DFT results

rock-salt TiN (space group Fm-3m), +3% uniaxial strain along [001] by GFN1-xTB (tight binding) => lowest optical phonon at the zone centre (negative if imaginary) 213.4 cm⁻¹
RuAl (space group No. 187), constrained to the CoAl lattice by GGA-PBE (remark: without LO-TO splitting) => highest zone-center phonon 479 cm⁻¹
4H-ZnS (space group No. 186), under biaxial strain of -1.5% in the (0001) plane by GGA-PBE => hole mass (harmonic mean over directions) 0.432 m_e, energy relative to the unstrained cell 4.561 meV/atom, mean in-plane stress, positive in tension -2.282 GPa; vs experiment: unstrained ZnS (phase not stated): hole mass 0.57 m_e (weighted average)
Sr3CdFe2O6 (space group No. 12) by GGA-PBE => magnetic moment 0.55 μB per atom
Sr2Hf2O5Te (space group I422), at 4 GPa by GGA-PBEsol (remark: doubtful: the result may have an error that comes from the set-up or the analysis) => electron effective mass 0.67 electron masses
LiInPI (space group No. 160) by PBE+D3(BJ) (remark: doubtful) => hole mass (harmonic mean over directions) 0.383 m_e
ZrTaC2 (space group No. 123) by GGA-PBEsol => elastic constant C13 115.5 GPa, elastic constant C33 643.5 GPa, elastic constant C44 181.1 GPa, Poisson's ratio (Hill average) 0.211, longitudinal speed of sound in a polycrystal 7.343 km/s, transverse speed of sound in a polycrystal 4.444 km/s
rock-salt GdN, under biaxial strain of -4.5% in the (001) plane by PET-OMat-S (machine-learned potential) => volume 14.5 Å³ per atom; vs experiment: unstrained GdN (Fm-3m): volume 15.62 Å³/atom (diffraction)
In2Te3, sheet, +1.5% biaxial strain in its plane by r²SCAN+D3(BJ) => work function 5.66 eV
SiC (space group No. 156), shear strain of +2.25% between the [0001] and [1-100] directions by GFN1-xTB (tight binding) => calculated smallest direct gap 2.891 eV; vs experiment: unstrained SiC (3C, F-43m): smallest direct gap 6.0 eV (298 K)
LaCo2BP (space group No. 63) by GGA-PBE => lattice constant a 3.956 Å, lattice constant b 10.65 Å, lattice constant c 6.771 Å
BN (space group No. 187), -1.5% axial strain in the [11-20] direction by DFT-LDA (remark: without LO-TO splitting) => highest zone-center phonon 1438 cm⁻¹; vs experiment: unstrained BN (hexagonal, AA' stacking, P63/mmc): highest zone-centre phonon 1366 cm⁻¹ (Raman spectroscopy)